DFT results

[PBEsol] Ga6IrTeSe (P-62m): volume = 19.6 Å³/atom
[PBEsol] Pb6 S2 Se1 Te3 (No. 47), (001) in-plane biaxial strain of -0.75%: volume = 29.9 Å³/atom
[PBEsol] A15 V3Pd, uniaxial strain ∥ [111]: +1.5%: volume = 13.5 Å³/atom; vs experiment: unstrained V3Pd (Pm-3n): volume = 13.96 Å³/atom (diffraction)
[SevenNet-l3i5 (machine-learned potential)] O8 Ta3 (No. 51), uniaxial strain ∥ [010]: +1.5%: volume = 14.0 Å³/atom; vs experiment: unstrained O8 Ta3 (Pmma): volume = 13.02 Å³/atom (diffraction)
[SevenNet-l3i5 (machine-learned potential)] Ce3 La3 Mg1 Sn1 (No. 115), (110) in-plane biaxial strain of +2%: volume = 31.0 Å³/atom
[rev-vdW-DF2] Nb3 O8 Ti1 (No. 164): volume = 12.6 Å³/atom
[r2SCAN] Ge1 Hg1 Te1 (No. 31): volume = 31.2 Å³/atom
[PBEsol] tetragonal scheelite BiVO4 (I41/a), -1% uniaxial strain along [001]: volume = 12.5 Å³/atom; vs experiment: unstrained BiVO4 (Pbcn): volume = 13.51 Å³/atom (diffraction)
[PET-OMat-S (machine-learned potential)] Cd1 Hg1 Se1 Te1 (No. 115): volume = 33.4 Å³/atom
[PBEsol] MoIrCo (P21/m): volume = 13.1 Å³/atom
[rVV10] C7H5IO2 (No. 4): volume = 11.7 Å³/atom; vs experiment: volume = 11.98 Å³/atom (153 K, diffraction)
[r2SCAN] Co3 Mn1 Ni2 Pt2 (No. 115): volume = 12.4 Å³/atom
[SevenNet-l3i5 (machine-learned potential)] O4 S3 Y4 (No. 38), at 3 gigapascals: volume = 16.7 Å³/atom
[PBEsol] B2 Pd2 Sr1 (No. 70): volume = 15.6 Å³/atom
[r2SCAN] Mn1 S2 Zn1 (No. 156), collinear AFM, moments changing sign from one (10-11) plane to the next: volume = 20.5 Å³/atom
[LDA] Al1 Na1 Se2 (No. 164): volume = 20.1 Å³/atom; vs experiment: Al1 Na1 Se2 (C2/c): volume = 24.88 Å³/atom (diffraction)
[rMS-RPBEl] Co3 Sn1 Zn2 (No. 164): volume = 12.6 Å³/atom
[HSE06] Lu1 N4 Ti3 (No. 194): volume = 10.1 Å³/atom
[MACE-MPA-0 (machine-learned potential)] RhCo5Ni4 (P3m1), -0.75% biaxial strain in the (0001) plane: volume = 11.3 Å³/atom
[PBEsol] Co2 Ni1 Pt1 (No. 123), (001) in-plane biaxial strain of -2.4%: volume = 11.4 Å³/atom
[PBEsol] Te1 Zr1 (No. 187), uniaxial strain ∥ [1-100]: -1.5%: volume = 23.3 Å³/atom; vs experiment: unstrained Te1 Zr1 (P-6m2): volume = 23.68 Å³/atom (diffraction)
[EAM (force field)] Co6 Ta1 W1 (No. 25), (001) in-plane biaxial strain of +2%: volume = 12.4 Å³/atom
[vdW-DF2] Cr1 O8 Rb3 (No. 121): volume = 16.8 Å³/atom
[r2SCAN] Pd9NiAg2 (P4/mmm) (remark: doubtful): volume = 15.0 Å³/atom
[PBEsol] kotulskite (PdTe) (No. 194): volume = 21.0 Å³/atom; vs experiment: volume = 21.17 Å³/atom (diffraction)
[EAM (force field)] Au3 Cu1 (No. 44): volume = 15.2 Å³/atom; vs experiment: Au3 Cu1 (Pm-3m): volume = 15.58 Å³/atom (diffraction)
[r2SCAN+D3(BJ)] C2H18CdN2O12S2 (No. 2): volume = 8.8 Å³/atom; vs experiment: volume = 9.09 Å³/atom (293 K, diffraction)
[PBEsol] Fe1 Nb1 O6 Sr2 (No. 12), uniaxial strain ∥ [010]: -1.2% (remark: not the ground state): volume = 12.3 Å³/atom
[r2SCAN] Pb3 S1 Sn1 Te3 (No. 156): volume = 40.7 Å³/atom
[EAM (force field)] Al2 Cu4 Ni1 (No. 166), uniaxial strain ∥ [11-20]: +0.8%: volume = 13.1 Å³/atom
[rVV10] thiourea (CH4N2S) (No. 62), uniaxial strain ∥ [001]: -1.2%: volume = 10.5 Å³/atom; vs experiment: unstrained CH4N2S (Pnma): volume = 11.27 Å³/atom (diffraction)
[rVV10] C5H5BrNO4Re (P-1), at 1 GPa: volume = 11.6 Å³/atom; vs experiment: C5H5BrNO4Re (P-1) at ambient pressure: volume = 12.58 Å³/atom (293 K, diffraction)